DFT results

[revPBE] YNbNiZn (Pm): density of states within about 0.2 eV of the Fermi level = 1.024 states/eV per atom, mean Fermi velocity = 1.905 10⁵ m/s
[GLLB-SC] monoclinic Si₂CO₆ (C2): mean electron mass = 0.56 electron masses
[RPBE] monoclinic InGaAl₂Sb₄ (Cm), +0.5% uniaxial strain along [001]: calculated band gap = 0.54 eV
[SevenNet-l3i5 (machine-learned potential)] monoclinic RuPtInSb (Cm), +2.4% biaxial strain in the (001) plane: energy relative to the unstrained cell = 9.388 meV/atom, mean in-plane stress, positive in tension = 3.156 GPa
[DFT-r2SCAN] B2NAs (P-4m2), -1% biaxial strain in the (110) plane (remark: doubtful: differences from other cells or methods may come from unequal k-meshes, smearings or other settings; without LO-TO splitting): top optical phonon = 874 cm⁻¹
[DFT (LDA)] Al4TeSe2S (R3m): lowest optical phonon at the zone centre (negative if imaginary) = 22.09 cm⁻¹
[PBE+D3(BJ)] monoclinic VSnSSe₃ (Pm): mean distance from the Sn site to its 6 nearest neighbours = 2.700 Å
[r²SCAN+D3(BJ)] CdI2-type magnesium iodide, +1.6% biaxial strain in the (0001) plane, other dimensions held: mean distance to the nearest neighbour = 2.941 Å, shortest distance from Mg to its first shell of neighbours = 2.941 Å, longest distance from Mg to its first shell of neighbours = 2.941 Å
[GFN1-xTB (tight binding)] orthorhombic PbSi₃C₄ (Pmm2): transverse speed of sound in a polycrystal = 4.465 km/s, elastic Debye temperature = 636.0 K
[PBE0] hexagonal ScInO₃ (P6₃/mmc), at 6 GPa: calculated smallest direct gap = 4.902 eV
[DFT-r2SCAN] Cu2SiO4 (I-42m) (remark: not the ground state): largest spin moment on one atom = 0.689 μB
[HSE06@PBE] HfSSe, 2D slab: calculated smallest direct gap = 1.634 eV
[DFT-r2SCAN] elpasolite (dipotassium sodium hexafluoroaluminate), +2% biaxial strain in the (111) plane, other dimensions held: mean electron mass = 0.54 electron masses
[DFT-PBEsol] monoclinic Sn₂GeSi₅ (Pm), +4.5% biaxial strain in the (100) plane, other dimensions held: energy relative to the unstrained cell = 47.36 meV/atom, mean in-plane stress, positive in tension = 6.133 GPa
[PBE+D3(BJ)] A7 antimony, at 3 GPa: volume = 28.5 Å³ per atom [experiment: Sb (R-3m) at ambient pressure: volume = 30.14 Å³/atom (diffraction)]
[GW (G0W0@PBE)] cubic titanium dioxide (Fd3̄m), +2.25% biaxial strain in the (001) plane, other dimensions held: calculated smallest direct gap = 5.373 eV [experiment: unstrained TiO2 (anatase, I41/amd): smallest direct gap = 3.98 eV (experiment quoted from earlier work)]
[MACE-MPA-0 (machine-learned potential)] trigonal InGa₂Sb₂As (P3m1), +1% biaxial strain in the (11-20) plane: energy relative to the unstrained cell = 1.703 meV/atom, mean in-plane stress, positive in tension = 0.903 GPa
[PBE+rVV10L] Na6CTe (P-6m2) (remark: doubtful: it includes the strain energy of another functional's geometry): energy of formation = 0.19 eV per atom
[DFT-PBEsol] cubic Ni₂MnGa (Fm3̄m): elastic constant C12 = 181.8 GPa, elastic constant C44 = 122.8 GPa, largest spin moment on one atom = 3.190 μB, Poisson's ratio (Hill average) = 0.393 [experiment: C12 = 143 GPa (ultrasonic velocities at room temperature), C44 = 103 GPa (L2_1), ordered moment = 2.74 μB (L2_1, for Mn, extrapolated to 0 K, polarised neutron scattering)]
[DFT-PBEsol] trigonal Ge₆O (P3̄1m), at 10 GPa: lattice constant a = 5.183 Å, density = 6.984 g/cm³, mean distance to the nearest neighbour = 2.248 Å, shortest distance from Ge to its first shell of neighbours = 2.248 Å, longest distance from Ge to its first shell of neighbours = 2.248 Å, change in volume = -9.687 %
[HSE06@PBE] orthorhombic CsInBrF₂ (Imm2): calculated band gap = 3.86 eV
[r²SCAN+rVV10] WSn2NbS8 (P3m1) (remark: doubtful: it includes the strain energy of another functional's geometry): energy of formation = -0.61 eV per atom
[PET-OMat-S (machine-learned potential)] cubic LiIrAl₂ (Fm3̄m): longitudinal speed of sound in a polycrystal = 5.319 km/s, transverse speed of sound in a polycrystal = 2.819 km/s, elastic Debye temperature = 391.6 K
[SevenNet-l3i5+D3(BJ) (machine-learned potential)] trigonal In₃AlN₄ (P3m1): elastic constant C44 = 48.83 GPa
[DFT-r2SCAN] orthorhombic zirconium titanate (P2₁2₁2): mean electron mass = 3.61 electron masses
[DFT-PBE] SiGeS₂Se₂, 2D slab: calculated band gap = 0.00 eV
[rev-vdW-DF2] CdI2-type manganese(II) iodide, at 8 GPa (remark: not the ground state; without LO-TO splitting): top optical phonon = 212 cm⁻¹
[DFT-PBE] orthorhombic Zn₃Ge₃P₄F₄ (Imm2), at 6 GPa: density = 4.678 g/cm³, mean distance to the nearest neighbour = 2.286 Å, shortest distance from F to its first shell of neighbours = 2.194 Å, change in volume = -19.04 %
[PBE+U] monoclinic Ba₃Co₂Si₄O₁₄ (C2): energy of formation = -2.92 eV per atom
[LAK] rhombohedral MoMn (R3̄m) (remark: not the ground state): density of states within about 0.2 eV of the Fermi level = 1.118 states/eV per atom, mean Fermi velocity = 4.519 10⁵ m/s, spin polarisation near the Fermi level = -23.23 %, largest spin moment on one atom = 3.027 μB
[DFT-PBE] Sr2ZrTiO6 (I4/m): volume = 13.2 Å³ per atom
[DFT-PBE] tetragonal BaHf₃O₆ (P4/mmm): density of states within about 0.2 eV of the Fermi level = 0.498 states/eV per atom